We ran RS-DDH on GeH4 (P212121) and found that its strong-absorption edge at α = 10 × 10⁴ cm⁻¹ is 9.139 eV, its optical reflectivity at a wavelength of 589 nm is 4.573 %, its refractive index at a wavelength of 589 nm is 1.544, its k (589 nm) is 0.000, its refractive index at a wavelength of 193 nm is 1.721 and its k (193 nm) is 0.000. When ScBiO4 (Cmmm) (+1% biaxial strain in the (010) plane, other dimensions held) is calculated with GW (G₀W₀@HSE06), the strong-absorption edge at α = 10 × 10⁴ cm⁻¹ is 3.438 eV, the optical reflectivity at a wavelength of 589 nm is 14.76 %, the refractive index at a wavelength of 589 nm is 2.248, the k (589 nm) is 0.000, the refractive index at a wavelength of 193 nm is 2.158 and the k (193 nm) is 0.493. When CaHfPb₂O₆ (F4̄3m) is calculated with r2SCAN, the strong-absorption edge at α = 10 × 10⁴ cm⁻¹ is 4.047 eV, the optical reflectivity at a wavelength of 589 nm is 16.49 %, the refractive index at a wavelength of 589 nm is 2.368, the k (589 nm) is 0.000, the refractive index at a wavelength of 193 nm is 2.055 and the k (193 nm) is 1.204. We ran HSE06 on ordered Cs₀.₅Rb₀.₅LaO₂ (P6̄m2) (uniaxial strain ε = -1% along [11̄00]) and found that its strong-absorption edge at α = 10 × 10⁴ cm⁻¹ is 5.551 eV, its optical reflectivity at a wavelength of 589 nm is 9.397 %, its refractive index at a wavelength of 589 nm is 1.884, its k (589 nm) is 0.000, its refractive index at a wavelength of 193 nm is 2.277 and its k (193 nm) is 0.330. When Na₃SF (Pm3̄m) is calculated with evGW@r2SCAN, the strong-absorption edge at α = 10 × 10⁴ cm⁻¹ is 6.157 eV, the optical reflectivity at a wavelength of 589 nm is 6.106 %, the refractive index at a wavelength of 589 nm is 1.656, the k (589 nm) is 0.000, the refractive index at a wavelength of 193 nm is 2.092 and the k (193 nm) is 0.195. When In₂SSe₂ (I4₁md) (P = 2 GPa) is calculated with SCAN, the strong-absorption edge at α = 10 × 10⁴ cm⁻¹ is 3.017 eV, the optical reflectivity at a wavelength of 589 nm is 20.14 %, the refractive index at a wavelength of 589 nm is 2.624, the k (589 nm) is 0.094, the refractive index at a wavelength of 193 nm is 1.813 and the k (193 nm) is 1.997. We ran HSE06 on epsilon-bismuth oxide (uniaxial strain ε = +1% along [100]) and found that its strong-absorption edge at α = 10 × 10⁴ cm⁻¹ is 4.125 eV, its optical reflectivity at a wavelength of 589 nm is 15.73 %, its refractive index at a wavelength of 589 nm is 2.314, its k (589 nm) is 0.000, its refractive index at a wavelength of 193 nm is 2.458 and its k (193 nm) is 1.539. Measurements on unstrained Bi2O3 (cubic) find a refractive index of 2.42 (at 589 nm). When HgGeS (P3m1) is calculated with r2SCAN+rVV10, the strong-absorption edge at α = 10 × 10⁴ cm⁻¹ is 1.616 eV, the optical reflectivity at a wavelength of 589 nm is 39.01 %, the refractive index at a wavelength of 589 nm is 3.559, the k (589 nm) is 1.599, the refractive index at a wavelength of 193 nm is 1.509 and the k (193 nm) is 2.269. We ran r2SCAN on MgCdAgInS₄ (Cm) (+1.8% [001]/[010] shear strain) and found that its strong-absorption edge at α = 10 × 10⁴ cm⁻¹ is 3.263 eV, its optical reflectivity at a wavelength of 589 nm is 18.14 %, its refractive index at a wavelength of 589 nm is 2.470, its k (589 nm) is 0.168, its refractive index at a wavelength of 193 nm is 2.262 and its k (193 nm) is 1.345. When Ca₃Mg₂Cu₂As₄ (P3̄m1) is calculated with HSE06, the strong-absorption edge at α = 10 × 10⁴ cm⁻¹ is 2.505 eV, the optical reflectivity at a wavelength of 589 nm is 32.09 %, the refractive index at a wavelength of 589 nm is 3.596, the k (589 nm) is 0.241, the refractive index at a wavelength of 193 nm is 1.623 and the k (193 nm) is 2.303. When pyrite-type GeN2 (Pa-3) (-2% uniaxial strain along [111]) is calculated with PBEsol, the strong-absorption edge at α = 10 × 10⁴ cm⁻¹ is 3.606 eV, the optical reflectivity at a wavelength of 589 nm is 22.81 %, the refractive index at a wavelength of 589 nm is 2.829, the k (589 nm) is 0.000, the refractive index at a wavelength of 193 nm is 2.656 and the k (193 nm) is 1.966. We ran HSE06 on BaZrGeO₅ (C2/c) and found that its strong-absorption edge at α = 10 × 10⁴ cm⁻¹ is 6.371 eV, its optical reflectivity at a wavelength of 589 nm is 9.255 %, its refractive index at a wavelength of 589 nm is 1.875, its k (589 nm) is 0.000, its refractive index at a wavelength of 193 nm is 2.573 and its k (193 nm) is 0.174. We ran DD-RSH-CAM on antimony sulfobromide (P3m1) and found that its strong-absorption edge at α = 10 × 10⁴ cm⁻¹ is 2.358 eV, its optical reflectivity at a wavelength of 589 nm is 31.50 %, its refractive index at a wavelength of 589 nm is 3.555, its k (589 nm) is 0.108, its refractive index at a wavelength of 193 nm is 1.385 and its k (193 nm) is 2.527. We ran PBEsol on In3GaP3As (Cm) and found that its strong-absorption edge at α = 10 × 10⁴ cm⁻¹ is 1.804 eV, its optical reflectivity at a wavelength of 589 nm is 41.27 %, its refractive index at a wavelength of 589 nm is 4.301, its k (589 nm) is 1.091, its refractive index at a wavelength of 193 nm is 1.070 and its k (193 nm) is 2.494. We ran PBEsol on LaAlPAs (Cm) and found that its strong-absorption edge at α = 10 × 10⁴ cm⁻¹ is 1.345 eV, its optical reflectivity at a wavelength of 589 nm is 41.99 %, its refractive index at a wavelength of 589 nm is 4.218, its k (589 nm) is 1.363, its refractive index at a wavelength of 193 nm is 1.308 and its k (193 nm) is 2.162. We ran r2SCAN on LiTiPtGa (F-43m) (on the lattice of LiZrPtGa) and found that its strong-absorption edge at α = 10 × 10⁴ cm⁻¹ is 1.531 eV, its optical reflectivity at a wavelength of 589 nm is 63.74 %, its refractive index at a wavelength of 589 nm is 4.068, its k (589 nm) is 4.381, its refractive index at a wavelength of 193 nm is 1.163 and its k (193 nm) is 2.111. When Ca₂Si₃O₈ (C2/m) (-1% isotropic strain within the (001) plane) is calculated with PBEsol, the strong-absorption edge at α = 10 × 10⁴ cm⁻¹ is 6.260 eV, the optical reflectivity at a wavelength of 589 nm is 9.122 %, the refractive index at a wavelength of 589 nm is 1.865, the k (589 nm) is 0.000, the refractive index at a wavelength of 193 nm is 2.210 and the k (193 nm) is 0.171. We ran PBEsol on Ca₃MgS₄ (Cmmm) and found that its strong-absorption edge at α = 10 × 10⁴ cm⁻¹ is 3.407 eV, its optical reflectivity at a wavelength of 589 nm is 19.66 %, its refractive index at a wavelength of 589 nm is 2.593, its k (589 nm) is 0.000, its refractive index at a wavelength of 193 nm is 2.376 and its k (193 nm) is 1.951. We ran r2SCAN on calcium hydride fluoride (P4̄3m) and found that its strong-absorption edge at α = 10 × 10⁴ cm⁻¹ is 4.231 eV, its optical reflectivity at a wavelength of 589 nm is 6.933 %, its refractive index at a wavelength of 589 nm is 1.715, its k (589 nm) is 0.000, its refractive index at a wavelength of 193 nm is 1.996 and its k (193 nm) is 0.306. We ran DD-RSH-CAM on BaHfAs₂O₈ (P3̄m1) (cell parameters taken from BaHfP₂O₈) and found that its strong-absorption edge at α = 10 × 10⁴ cm⁻¹ is 9.300 eV, its optical reflectivity at a wavelength of 589 nm is 6.022 %, its refractive index at a wavelength of 589 nm is 1.650, its k (589 nm) is 0.000, its refractive index at a wavelength of 193 nm is 1.785 and its k (193 nm) is 0.000. We ran PBEsol on cubic CaTiO3 (Pm-3m) and found that its strong-absorption edge at α = 10 × 10⁴ cm⁻¹ is 2.692 eV, its optical reflectivity at a wavelength of 589 nm is 22.89 %, its refractive index at a wavelength of 589 nm is 2.834, its k (589 nm) is 0.001, its refractive index at a wavelength of 193 nm is 2.116 and its k (193 nm) is 1.149. Measurements on CaTiO3 (perovskite, orthorhombic, Pnma) find a refractive index of 2.3 (single crystal, at 589 nm, mean refractive index). When FeCuP₂O₆ (R3) is calculated with PBEsol (remark: doubtful: the cells may be in different spin or electronic states, so their differences needn't come from the stated change), the strong-absorption edge at α = 10 × 10⁴ cm⁻¹ is 0.491 eV, the optical reflectivity at a wavelength of 589 nm is 15.45 %, the refractive index at a wavelength of 589 nm is 2.021, the k (589 nm) is 0.659, the refractive index at a wavelength of 193 nm is 1.645 and the k (193 nm) is 0.526. We ran PBEsol on In₂Al₅P₆As (R3m) and found that its strong-absorption edge at α = 10 × 10⁴ cm⁻¹ is 2.701 eV, its optical reflectivity at a wavelength of 589 nm is 32.55 %, its refractive index at a wavelength of 589 nm is 3.654, its k (589 nm) is 0.099, its refractive index at a wavelength of 193 nm is 1.202 and its k (193 nm) is 2.672. We ran r2SCAN on LaYAl₂O₆ (P3̄m1) and found that its strong-absorption edge at α = 10 × 10⁴ cm⁻¹ is 5.132 eV, its optical reflectivity at a wavelength of 589 nm is 10.35 %, its refractive index at a wavelength of 589 nm is 1.949, its k (589 nm) is 0.000, its refractive index at a wavelength of 193 nm is 2.471 and its k (193 nm) is 0.443. When SNF (P4̄2₁c) (P = 3 GPa) is calculated with evGW0@r2SCAN, the strong-absorption edge at α = 10 × 10⁴ cm⁻¹ is 6.684 eV, the optical reflectivity at a wavelength of 589 nm is 8.740 %, the refractive index at a wavelength of 589 nm is 1.839, the k (589 nm) is 0.000, the refractive index at a wavelength of 193 nm is 2.402 and the k (193 nm) is 0.051. We ran HSE06 on silver phosphate (P4̄3n) (uniaxial strain ε = -0.8% along [001]) and found that its strong-absorption edge at α = 10 × 10⁴ cm⁻¹ is 5.188 eV, its optical reflectivity at a wavelength of 589 nm is 8.693 %, its refractive index at a wavelength of 589 nm is 1.836, its k (589 nm) is 0.008, its refractive index at a wavelength of 193 nm is 2.170 and its k (193 nm) is 0.452. In experiments on unstrained Ag3PO4 (P-43n), the refractive index is 1.975 (powder, at 589 nm, grain immersion in index oils). When hexagonal diamond Si (P63/mmc) is calculated with r2SCAN, the strong-absorption edge at α = 10 × 10⁴ cm⁻¹ is 2.731 eV, the optical reflectivity at a wavelength of 589 nm is 36.55 %, the refractive index at a wavelength of 589 nm is 4.058, the k (589 nm) is 0.013, the refractive index at a wavelength of 193 nm is 1.067 and the k (193 nm) is 2.837. As measured, Si (Fd-3m) has a refractive index of 3.42 (mid-infrared). When NaYSSe (R3m) (+1.5% [0001]/[11̄00] shear strain) is calculated with PBEsol, the strong-absorption edge at α = 10 × 10⁴ cm⁻¹ is 2.795 eV, the optical reflectivity at a wavelength of 589 nm is 23.27 %, the refractive index at a wavelength of 589 nm is 2.864, the k (589 nm) is 0.000, the refractive index at a wavelength of 193 nm is 2.300 and the k (193 nm) is 1.994. We ran HSE06 on Mg₂Pb₅S₅Se₂ (Cm) and found that its strong-absorption edge at α = 10 × 10⁴ cm⁻¹ is 2.502 eV, its optical reflectivity at a wavelength of 589 nm is 35.21 %, its refractive index at a wavelength of 589 nm is 3.914, its k (589 nm) is 0.130, its refractive index at a wavelength of 193 nm is 1.174 and its k (193 nm) is 1.737. When HfV₂WO₁₀ (P4) (P = 10 GPa) is calculated with r2SCANh, the strong-absorption edge at α = 10 × 10⁴ cm⁻¹ is 4.180 eV, the optical reflectivity at a wavelength of 589 nm is 18.00 %, the refractive index at a wavelength of 589 nm is 2.474, the k (589 nm) is 0.000, the refractive index at a wavelength of 193 nm is 2.109 and the k (193 nm) is 1.357. When RaPtCl₆ (R3̄m) (+0.75% isotropic strain within the (0001) plane) is calculated with MN12-SX, the strong-absorption edge at α = 10 × 10⁴ cm⁻¹ is 3.961 eV, the optical reflectivity at a wavelength of 589 nm is 12.24 %, the refractive index at a wavelength of 589 nm is 2.076, the k (589 nm) is 0.000, the refractive index at a wavelength of 193 nm is 1.705 and the k (193 nm) is 1.046. We ran GW (G₀W₀@r2SCAN) on BaSrLaBiO₆ (Cm) (cell parameters taken from BaSrLaTaO₆) and found that its strong-absorption edge at α = 10 × 10⁴ cm⁻¹ is 4.965 eV, its optical reflectivity at a wavelength of 589 nm is 11.08 %, its refractive index at a wavelength of 589 nm is 1.998, its k (589 nm) is 0.000, its refractive index at a wavelength of 193 nm is 1.888 and its k (193 nm) is 0.193.